crystal	space group	method	remark	cell volume per atom [Å3/atom]	measured
SnSiGe2	Cm	PET-OMAD-S (machine-learned potential)	-	24.6	-
SnCSi6	Pm, #6	MACE-MPA-0 (machine-learned potential)	-	18.7	-
ordered PbZr0.5Ti0.5O3	P4mm, #99	SevenNet-0 (machine-learned potential)	-	14.4	-
Li3Sc	Pm-3m	DFT (PBEsol)	-	20.9	-
InAl2As3	P3m1	PET-OMAD-S (machine-learned potential)	-	24.6	-
aluminum tantalum oxide (AlTaO4)	Cmmm, #65	DFT (PBE)	-	10.6	AlTaO4 (C2/m): volume = 11.73 Å³/atom (diffraction)
ordered Ge0.25Si0.75	R3m, #160	PET-OMat-S (machine-learned potential)	-	21.1	-
ordered Ta0.5Nb0.5P	Imm2, #44	PET-OMat-S (machine-learned potential)	-	16.0	-
palladium iridium nickel silicide (Pd2IrNiSi8)	P2/m, #10	PET-OMat-S (machine-learned potential)	doubtful: it relaxed to a cell whose proportions differ from the given one's by over 8%	15.3	-
rock-salt YN	Fm-3m, #225	DFT (PBE)	-	14.7	volume = 14.50 Å³/atom (diffraction)
Li2SiO3	Cmc21, #36	rigid-ion Morse (force field)	-	10.0	volume = 9.83 Å³/atom (298 K, diffraction)
ferroelectric LiNbO3	R3c	DFT (PBEsol)	-	10.5	volume = 10.55 Å³/atom (diffraction)
intermetallic TaWMo	Fmm2, #42	EAM (force field)	-	16.4	-
ordered AlP0.5Sb0.5	Cm, #8	revPBE+D3	-	24.7	-
LaYRe4Si2C2	Amm2, #38	DFT (PBE)	-	16.1	-
CdGeP2 chalcopyrite	-	DFT (r2SCAN)	-	22.5	volume = 22.15 Å³/atom (diffraction)
Zn6As2PBr3	P1, #1	DFT (PBEsol)	-	21.9	-
Ti3CN2	C2/m	DFT (r2SCAN)	-	9.7	-
intermetallic CuZn	R-3m, #166	DFT-LDA	-	11.9	CuZn (Pm-3m): volume = 12.77 Å³/atom (diffraction)
lead germanide (PbGe)	F-43m, #216	PET-OMAD-S (machine-learned potential)	-	31.6	-
CdSnAsP	Cc, #9	DFT (PBEsol)	-	26.4	-
niobium vanadium oxide (NbVO5)	P2/m, #10	DFT (r2SCAN)	-	15.2	-
Ti3C2N	Immm	PET-OMAD-S (machine-learned potential)	-	9.7	-
LaYScAlO6	I-4	SevenNet-l3i5 (machine-learned potential)	-	11.9	-